Computed values

With r²SCAN+rVV10, we obtain for PdTeICl in P-1 a volume of 27 Å^3/atom. Calculations on PtAg2Au6 in C2/m with r²SCAN yield a volume of 17 Å^3/atom. Calculations on Ho2PdGe6 in Amm2 with r²SCAN yield a volume of 20 Å^3/atom. Calculations on Y6Cu2C in P21/c with r²SCAN yield a volume of 25 Å^3/atom. Calculations on Mn3Fe5 in Pmm2 with r²SCAN yield a volume of 12 Å^3/atom. Calculations on La3Ni8Au in R3m with r²SCAN yield a volume of 15 Å^3/atom. Calculations on Hf2ZrPdCu2Al3 in Amm2 with r²SCAN yield a volume of 17 Å^3/atom. With r²SCAN+rVV10, we obtain for C10H10Fe2O6Se2Sn in P-1 a volume of 13 Å^3/atom. With r²SCAN+rVV10, we obtain for K3AuI in P21/m a volume of 41 Å^3/atom. With r²SCAN, we obtain for Zr3Ir2Zn in P4/mmm a volume of 18 Å^3/atom. Calculations on nickel sulfate in Cmcm with r²SCAN+U yield a volume of 11 Å^3/atom. Experimentally, NiSO4 (Cmcm) has a volume of 10.68 Å³/atom (diffraction). Calculations on RbSrRuO3 in C2/m with r²SCAN yield a volume of 17 Å^3/atom. With r²SCAN, we obtain for CaZnIn in Pnma a volume of 24 Å^3/atom. With r²SCAN, we obtain for Mo2Fe21B6 in Fm-3m a volume of 10 Å^3/atom. With r²SCAN, we obtain for Hf2Ni2Ga in Cmmm a volume of 16 Å^3/atom. Calculations on La2MgGa in P4/mmm with r²SCAN yield a volume of 29 Å^3/atom. Calculations on Co2Sn3 in C2/c with r²SCAN yield a volume of 19 Å^3/atom. Calculations on V2Rh3Ir3 in Pmmm with r²SCAN yield a volume of 14 Å^3/atom. Calculations on BaAg3In2 in P6/mmm with r²SCAN yield a volume of 25 Å^3/atom. With r²SCAN, we obtain for Ti2WRh in P4/mmm a volume of 15 Å^3/atom. Calculations on CrZn12 in I4/mmm with r²SCAN yield a volume of 15 Å^3/atom. Calculations on MnPd2Cu2Au in Pmc21 with r²SCAN yield a volume of 14 Å^3/atom. Calculations on CaLa2Ag2 in P4/mbm with r²SCAN yield a volume of 30 Å^3/atom. With r²SCAN, we obtain for Sr2GdBiO6 in P21/c a volume of 15 Å^3/atom. Calculations on Gd3Fe4CmO12 in Pm with r²SCAN+U yield a volume of 12 Å^3/atom. Calculations on ScMnRu2 in P4/mmm with r²SCAN yield a volume of 15 Å^3/atom. With r²SCAN+U, we obtain for SrFe(PO4)2 in P-1 a volume of 13 Å^3/atom. With r²SCAN+rVV10, we obtain for Ag2PbSbCl8 in P2/m a volume of 27 Å^3/atom. With r²SCAN+rVV10, we obtain for Na2MnSnS4 in C2 a volume of 23 Å^3/atom. Calculations on Na2CuU2S6 in C2/c with r²SCAN yield a volume of 25 Å^3/atom. Calculations on RhPt7 in Fm-3m with r²SCAN yield a volume of 15 Å^3/atom. With r²SCAN, we obtain for Ca2NiPt2 in Immm a volume of 20 Å^3/atom.